[r²SCAN] (010)-oriented Lu3BC3 surface (Cmcm, orthorhombic): specific surface energy = 1.29 J m-2
[HSE06] ordered Cd0.9375Zn0.0625O (Im-3m, cubic): magnetic moment = 0.00 Bohr magnetons per atom
[r²SCAN] (110)-oriented PbLi2GeS4 surface (I-42m, tetragonal): specific surface energy = 0.46 J m-2
[r²SCAN+rVV10] InSbS3 (Pnma, orthorhombic): E_form of the lowest-energy stoichiometric antisite pair = 1.07 eV
[r²SCAN] AlCo6Ge (Fm-3m, cubic): formation energy from the elements = -0.05 eV atom⁻¹
[r²SCAN] Ca4GeN4 (P21/c): average volume per atom = 15.4 Å^3/atom
[r²SCAN] V6SnAs (Pm-3): magnetic moment = 0.00 Bohr magnetons per atom
[r²SCAN+rVV10] PdI2O6 (Pbca, orthorhombic): average volume per atom = 14.4 Å^3/atom; vs experiment: volume = 14.76 Å³/atom (293 K, diffraction)